Calculated properties

1. (110) orthorhombic ScPtGaAl surface (Cmc2_1), 11.5 Å film: optB88-vdW work function 3.7 eV
2. monoclinic NbPtS3Se (Pm), V(Pt)^{×} defect, 24-atom cell, from the pure elements: DFT-LDA (remark: doubtful: it includes the strain energy of another functional's geometry) formation energy 1.3 eV
3. (100) tetragonal HfNbAu surface (P4/nmm), 6.8 Å film: hybrid DFT (HSE06) (remark: doubtful: it includes the strain energy of another functional's geometry) surface energy 2.2 J/m2
4. monoclinic ZnS (Cm): DFT (r2SCAN) volume 20 Å³/atom; vs lab value: ZnS (16-layer polytype, P63mc): volume 19.78 Å³/atom (diffraction)
5. fcc Co, Zr(Co) defect, 1 in 27: AM05 (remark: doubtful) net spin moment of the cell 39.05 μB
6. (10-10) trigonal CdCo2F6 surface (P-31m), 13.4 Å film: r2SCAN+rVV10 net magnetic moment 0.7 μB/atom
7. RbCaCl3 (P4/mbm), (100) surface, 11.0 Å film: DFT-LDA ionization energy 7.3 eV
8. orthorhombic BaUSi2O8 (Cmcm), V(O)^{×} defect (site 3 of 5), 24-atom cell: hybrid DFT (HSE06) calculated widest gap near the Fermi level 2.106 eV, calculated gap between filled and empty levels 0.959 eV, net spin moment of the cell 2 μB
9. BaInBi4 (F-43m), Sb substituting for Bi, 25% Sb: r2SCAN+SOC (remark: doubtful: the cells may differ in a second way, such as a distortion that only some of them made, so their differences needn't come from the stated change) density of states within about 0.4 eV of the Fermi level 0.428 states/eV per atom
10. trigonal W2SSe2Te (P3m1), V(W)^{×} defect (next to 3 Se and 3 Te), 24-atom cell: r2SCAN+D3(BJ) (remark: doubtful: the moment doesn't fit the electron count, so bands are partly filled on this k-mesh) calculated gap between filled and empty levels 0.000 eV
11. (100) tetragonal Rb4OBr2 surface (I4/mmm), 5.4 Å film: HSE03 ionization energy 2.9 eV
12. (100) tetragonal Na2CdSiSe4 surface (I-42m), 11.2 Å film: r2SCAN+rVV10 surface energy 0.3 J/m2